Calculated properties

Q: What does r²SCAN give for the (11-20) surface of Sc2CSe (space group R3m) (7.6 Å film)?
A: The specific surface energy is 0.8 J/m^2.

Task: estimate the HSE06@PBE result for a 2D sheet of MoSeTe (space group P63mc, No. 186) (layer number N = 1) (remark: doubtful).
Answer: ionization energy 5.6 eV

Task: estimate the r²SCAN result for Br substituting for S (site 2 of 2) in KS (space group P-62m) (16.7% Br) (remark: doubtful).
Answer: cell spin magnetic moment 0.500 μ_B and largest local spin magnetic moment μ_spin 0.220 μ_B

Task: estimate the LDA result for the (0001) surface of hcp Fe (space group P63/mmc) (9.6 Å film) (remark: doubtful).
Answer: DOS within ~0.2 eV of E_F 1.621 states/eV per atom

Task: estimate the PET-MAD-S 1.6 (machine-learned potential) result for Co2GeSi (space group P21).
Answer: volume 11 Å3/atom

Q: What does PBE give for the point defect N_O (site 4 of 4) in tantalum niobium vanadium oxide (TaNbV2O10) (space group P4, No. 75) (1 in every 20 substituted) (remark: doubtful: it includes the strain energy of another functional's geometry)?
A: The energy of substitution is 5.1 eV.

Task: estimate the r²SCAN result for a 2D sheet of cadmium tin oxide (CdSn3O4) (space group Amm2, No. 38) (2 ML) (remark: doubtful).
Answer: ionization energy 5.2 eV

Q: What does MACE-MPA-0 (machine-learned potential) give for InGa3Sb4 (space group P-43m)?
A: The enthalpy of formation is -0.1 eV per atom.

Task: estimate the PBE result for the point defect Zr_Lu in lutetium gallium oxide (LuGaO3) (space group P3m1, No. 156) (doped with 25% zirconium, biaxially strained by -3.6% in the ordered crystal's own (0001) plane).
Answer: calculated largest spacing between adjacent energy levels near the Fermi level 1.539 eV and calculated E_LUMO − E_HOMO 0.000 eV

Task: estimate the AM05 result for a (110) slab of L10 PtFe (space group P4/mmm, No. 123) (9.5 Å slab).
Answer: electron work function 4.7 eV

Q: What does PET-MAD-S 1.6 (machine-learned potential) give for Al4AsPSb2 (space group P-42m, No. 111)?
A: The volume is 25 Å3/atom.

Q: What does HSE06 give for a (11-20) slab of Cd3S2Se (space group P3m1, No. 156) (4.3 Å slab)?
A: The calculated min. direct gap is 2.975 eV.

Task: estimate the PBEsol result for Sc2Ta2GaAs (space group F222).
Answer: DOS within ~0.4 eV of E_F 0.476 states/eV per atom

Q: What does PBE give for intermetallic W3Mo2Ru (space group Amm2, No. 38)?
A: The DOS within ~0.4 eV of E_F is 0.867 states/eV per atom.

Task: estimate the PBE0@PBE result for a 2D sheet of indium gallium selenide (InGaSe2) (space group P-3m1, No. 164) (4 ML).
Answer: calculated min. direct gap 1.916 eV

Task: estimate the PET-OMat-S (machine-learned potential) result for the neutral point defect V_Si (next to 1 C) in Si7C (space group P-43m, No. 215) (Si-rich environment, 32 atoms per supercell).
Answer: formation energy 2.2 eV

Task: estimate the r²SCAN result for the neutral point defect V_Te in Li2ZrTeO6 (space group R3, No. 146) (periodic cell with 40 atoms).
Answer: cell spin magnetic moment 6 μ_B and largest local spin magnetic moment μ_spin 0.771 μ_B

Task: estimate the PBEsol result for rock-salt indium(III) nitride (space group Fm-3m, No. 225).
Answer: volume 13 Å3/atom
In the lab, InN (P63mc) shows a volume of 15.39 Å³/atom (diffraction).

Task: estimate the PBE+D3(BJ) result for tantalum tungsten sulfide (TaWS4) (space group P-6m2, No. 187) (+1% biaxial strain in the (0001) plane).
Answer: DOS within ~0.4 eV of E_F 0.333 states/eV per atom

Task: estimate the PBEsol result for In2ClI (space group C2/m, No. 12).
Answer: volume 31 Å3/atom

Task: estimate the r²SCAN result for the point defect Mg_Na in NaNCO (space group R3m, No. 160) (with 12.5% magnesium).
Answer: calculated largest spacing between adjacent energy levels near the Fermi level 4.851 eV and calculated E_LUMO − E_HOMO 0.000 eV

Q: What does r2SCAN+SOC give for the point defect Zr_W (site 3 of 4) in tungsten molybdenum nitride (W4MoN5) (space group Amm2, No. 38) (with 25% zirconium)?
A: The DOS within ~0.4 eV of E_F is 0.407 states/eV per atom.

Task: estimate the PBE result for the neutral point defect V_F (site 3 of 4) in lutetium scandium fluoride (LuSc2F9) (space group Cmmm, No. 65) (periodic cell with 24 atoms).
Answer: cell spin magnetic moment 1 μ_B and largest local spin magnetic moment μ_spin 0.183 μ_B

Q: What does r²SCAN give for the neutral point defect Ge_Si in SnGeSi2O8 (space group C2/m, No. 12) (36-atom supercell, elemental reference states) (remark: doubtful: it includes the strain energy of another functional's geometry)?
A: The formation energy is 2.9 eV.